DFT results

Crystal  Symmetry  Case  Method  Remark  Result  experimental value
Li2MgTiO4  I-4m2  neutral O vacancy (6-fold site), 40-atom cell  r²SCAN+D3(BJ)  -  total spin moment ms of the cell 2 μ_B; largest local magnetic moment (spin contribution) 0.213 μ_B  -
chromium rhodium arsenide CrRhAs  P-62m, #189  (10-10) surface plane, 5.5 Å film  AM05  not the ground state  work function Φ 4.01 eV  -
scandium nickel phosphide Sc3Ni7P4  C2/m, #12  Mn atom occupying a Ni lattice site (Mn_Ni) (site 2 of 4), 1 in 14  DFT-r2SCAN  -  unit-cell parameter a 13.91 Å; lattice constant b 3.666 Å; length of lattice vector c 8.621 Å; average distance from the impurity site to the 3 nearest atoms 2.379 Å; relative variation of the volume per atom 1.066 %  -
Mn2Fe2Co2GaAl  P-4m2, #115  -  DFT-PBEsol  -  unit-cell parameter a 3.970 Å; length of lattice vector c 5.625 Å  -
CoCuSn6  R-3  (10-10) surface, 7.0 Å film  DFT-PBEsol  -  electronic DOS in a window of about ±0.2 eV centered on the Fermi energy 0.512 states/eV per atom  -
strontium tungsten oxide SrW4O12  Im-3m, #229  neutral W interstitial (W_i), 34-atom cell, from the pure elements  optB88-vdW  doubtful: it includes the strain energy of another functional's geometry  formation energy 4.93 eV  -
Ca2GeS4  Ama2, #40  Sn atom occupying a Ge lattice site (Sn_Ge), 1 in 4  PET-OMat-S+D3(BJ) (machine-learned potential)  -  substitutional energy 0.23 eV  -
stannite-type Cu2ZnGeS4  -  Cd atom occupying a Zn lattice site (Cd_Zn), 1 in 5  HSE12s+SOC  -  calculated largest energy gap near the Fermi level 1.979 eV; calculated electronic gap between occupied and empty levels 1.979 eV  undoped Cu2ZnGeS4 (stannite, I-42m): band gap = 2.25 eV (300 K, direct)
β-BiNbO4  -  H atom occupying an O lattice site (H_O) (site 8 of 8), 6.25% H  DFT-PBEsol  -  calculated largest energy gap near the Fermi level 2.376 eV; calculated electronic gap between occupied and empty levels 0.000 eV  undoped BiNbO4 (P-1): band gap = 3.36 eV (powder, diffuse reflectance)
AlB2As3  I-4m2  (100) surface, 3.5 Å film  HSE12s  doubtful: it includes the strain energy of another functional's geometry  surface energy σ 0.71 J/m²  -
Ta-Au compound TaAu5  Amm2, #38  neutral Au-site vacancy (V_Au) (site 3 of 5), 36-atom cell  DFT-PBEsol  -  electronic DOS in a window of about ±0.4 eV centered on the Fermi energy 0.500 states/eV per atom  -
LiUBO5  P21/c, #14  neutral O-site vacancy (V_O) (site 2 of 5), 32-atom cell  DFT-r2SCAN  doubtful: the moment doesn't fit the electron count, so bands are partly filled on this k-mesh  total spin moment ms of the cell 1.215 μ_B; largest local magnetic moment (spin contribution) 1.483 μ_B  -
Ba4Zr3O10  I4/mmm  -  DFT-r2SCAN  -  unit-cell parameter a 4.205 Å; length of lattice vector c 30.25 Å  -
W2MoGe3Si3  I4mm, #107  (110) surface plane, 9.2 Å film  DFT-HSE06  -  work function Φ 4.33 eV  -
Sn2Ge13Si  P3m1  neutral Si-on-Ge antisite (site 12 of 13), 48-atom cell, from the pure elements  MACE-MPA-0 (machine-learned potential)  -  formation energy 0.10 eV  -
Mg-Sc-Co compound MgSc2Co  P4/mmm, #123  (110) surface plane, 8.8 Å film  DFT-PBEsol  -  work function Φ 3.59 eV  -
potassium lithium rhodium fluoride KLiRhF6  P312, #149  neutral F-site vacancy (V_F), 27-atom cell  DFT-r2SCAN  -  total spin moment ms of the cell 2 μ_B; largest local magnetic moment (spin contribution) 0.593 μ_B  -
L12 Pd3Ag  -  (111) surface plane, 4.5 Å film  r²SCAN+SOC  doubtful  electronic DOS in a window of about ±0.2 eV centered on the Fermi energy 1.377 states/eV per atom  -
hafnium germanide Hf3Ge2  P4/mbm, #127  In atom occupying a Hf lattice site (In_Hf) (4-fold site), 1 in 18  DFT-HSE06  -  electronic DOS in a window of about ±0.4 eV centered on the Fermi energy 0.372 states/eV per atom  -
calcium cobalt oxide Ca5CoO6  C2/m, #12  neutral Ca-site vacancy (V_Ca) (site 1 of 3), 36-atom cell, from the pure elements  DFT-PBEsol  -  formation energy 4.56 eV  -
zirconium aluminum nitride Zr6AlN  R-3, #148  (11-20) surface plane, 4.2 Å film  PET-OMAD-S (machine-learned potential)  -  surface energy σ 1.76 J/m²  -
KLa2TaO6  R3  Ba substituting for K, 1 in 4  r²SCAN+D3(BJ)  -  calculated largest energy gap near the Fermi level 3.458 eV; calculated electronic gap between occupied and empty levels 0.358 eV  -
indium aluminum phosphide InAl3P4  Cm, #8  (010) surface plane, 3.9 Å film  DFT-PBEsol  -  E_vac − E_VBM 5.90 eV  -
Sr-Au-Al compound Sr2AuAl  R3m, #160  -  PET-MAD-S 1.6 (machine-learned potential)  without LO-TO splitting  ω_max(Γ) 264 1/cm  -